DFT results

Formula & Symmetry & System & Theory & Remark & Volume per atom [Å3/atom] & measured \\
\hline
Cu2SnTe3 & Imm2 & (001) biaxial strain, ε = -0.8% & r2SCAN meta-GGA & - & 28.5 & - \\
silicon carbide & P3m1 & - & HISS & - & 10.1 & SiC (51-layer polytype, R3m): volume = 10.34 Å³/atom (diffraction) \\
magnesium metavanadate & C2/m & (001) biaxial strain, ε = +0.8% & DFT (PBEsol) & doubtful: this method may have relaxed the cell to another structure than the given one & 13.3 & unstrained MgV2O6 (C2/m): volume = 11.28 Å³/atom (diffraction) \\
ordered BaTeSe0.5S0.5 & P1 & (001) biaxial strain, ε = -1.2% & HSE06 hybrid DFT & - & 36.4 & - \\